VCoSi (F-43m); DFT (LDA); mean electron effective mass 0.31 electron masses
YF3 (P63/mmc); DFT (LDA); mean electron effective mass 2.29 electron masses
orthorhombic CdS2Se3Zn4 (Imm2), -3% (100) biaxial strain; DFT (r2SCAN); volume 21.8 Å³ per atom
trigonal Cd2SeTe (P3m1); DFT (PBEsol); elastic constant C33 75.19 GPa; elastic constant C44 11.78 GPa; Poisson's ratio (Hill average) 0.361; longitudinal speed of sound in a polycrystal 3.332 km/s; transverse speed of sound in a polycrystal 1.554 km/s; elastic Debye temperature 165.7 K
MgH2 (Pnma); DFT (PBEsol); bulk modulus 66 GPa [observed: MgH2 (distorted CaF2 type): bulk modulus = 47.4 GPa]
tetragonal GaKTe2 (I-42d); CAM-B3LYP; calculated band gap 4.40 eV
triclinic C10H18Br2N4S2Sn (P-1); MACE-MPA-0+D3(BJ) (machine-learned potential); formation energy -0.25 eV per atom
monoclinic Ba4Ge4MgSr3 (Pm); DFT (r2SCAN); mean electron effective mass 0.21 electron masses
cubic NbO2 (niobium dioxide) (Pa-3); MACE-MPA-0 (machine-learned potential); volume 11.2 Å³ per atom [observed: NbO2 (I41/a): volume = 11.71 Å³/atom (diffraction)]
BaPdZn3 (Pm-3m), at 2 GPa; HSEsol; density of states within about 0.2 eV of the Fermi level 0.339 states/eV per atom
cubic CoTa (Pm-3m); PBEsol+DMFT (remark: not the ground state); largest lasting moment of a d shell in the paramagnet 0.824 μB; largest instantaneous moment of a d shell 1.589 μB; mass enhancement of the quasiparticles 2.197
monoclinic C13H10N4S5 (C2), P = 0.5 GPa; r2SCAN+D3(BJ); change in volume -3.764 %
tetragonal Al5Co4Pt (P4/mmm), +1.6% (001) biaxial strain; DFT (r2SCAN); strain normal to the (001) plane -1.668 %
orthorhombic Hg2MgTe6Zn3 (Pmm2), P = 4 GPa; GLLB-SC; calculated smallest direct gap 1.363 eV
cubic MoSe2 (molybdenum diselenide) (Pa-3); r2SCAN+SOC; net magnetic moment 0.68 μB per atom
SrAl2HfO6 (R32); DFT (LDA) (remark: doubtful); hole mass (harmonic mean over directions) 1.053 m_e
NbPtS3Se (P3m1); r2SCAN+rVV10; volume 20.1 Å³ per atom
orthorhombic Ag2AsCuS4 (Ama2); DFT (PBEsol); volume 20.2 Å³ per atom
rhombohedral Hg2Mg2SSe3 (R3m); PET-MAD-S 1.6 (machine-learned potential); elastic constant C44 14.77 GPa; Poisson's ratio (Hill average) 0.355; longitudinal speed of sound in a polycrystal 3.575 km/s; transverse speed of sound in a polycrystal 1.695 km/s; elastic Debye temperature 189.1 K
Ti2AlC MAX phase (P63/mmc), +2% uniaxial strain along [0001], other dimensions held; DFT (PBEsol); density of states within about 0.2 eV of the Fermi level 0.346 states/eV per atom; energy relative to the unstrained cell 4.739 meV/atom; uniaxial stress, positive in tension 5.400 GPa
tetragonal Bi2ClLaO4 (P4/mmm), +0.5% (001) biaxial strain; PBEsol+D3(BJ)-ATM; volume 17.0 Å³ per atom
monoclinic Al2PtSr (P21/m); DFT (r2SCAN); elastic Debye temperature 294.5 K
R-niobium pentoxide; hybrid DFT (HSE06); mean electron effective mass 0.63 electron masses [observed: Nb2O5 (phase not stated): electron mass = 3 m_e (density-of-states)]
tetragonal Ca5Cd4Sn (P4/mmm); DFT (LDA); density of states within about 0.2 eV of the Fermi level 0.648 states/eV per atom
tetragonal Ni4Pd3 (I4/mmm), in the unit cell of Ni4Ag3; DFT (r2SCAN); calculated band gap 0.00 eV
Al3N2As (I-4m2), +0.75% biaxial strain in the (001) plane; TM; density of states within about 0.2 eV of the Fermi level 0.059 states/eV per atom; energy relative to the unstrained cell 0.293 meV/atom; mean in-plane stress, positive in tension 0.631 GPa
trigonal Mo3Ru2V4 (P-3m1), P = 4 GPa; AM05; density of states within about 0.2 eV of the Fermi level 0.689 states/eV per atom
tetragonal BaIrRhSn2 (I-4m2), +2.4% (100) biaxial strain; DFT (PBEsol); density of states within about 0.2 eV of the Fermi level 0.397 states/eV per atom; energy relative to the unstrained cell 9.290 meV/atom; mean in-plane stress, positive in tension 2.563 GPa
monoclinic Cu7Hg3 (C2/m), [001] axis strained uniaxially by +1.5%; DFT (r2SCAN); longest distance from Hg to its first shell of neighbours 2.955 Å; mean transverse strain -0.576 %
monoclinic C4Cl6 (C2/m), P = 1.5 GPa; rVV10; hole mass (harmonic mean over directions) 1.791 m_e
NiAs-type beryllium selenide; hybrid DFT (HSE06); lattice constant a 3.495 Å; lattice constant c 5.519 Å; density 5.004 g/cm³; mean distance to the nearest neighbour 2.445 Å; shortest distance from Se to its first shell of neighbours 2.445 Å; longest distance from Se to its first shell of neighbours 2.445 Å [observed: BeSe (sphalerite, F-43m): density = 4.315 g/cm³]
trigonal HfS8W2 (P-3m1); r2SCAN+D3(BJ); volume 25.3 Å³ per atom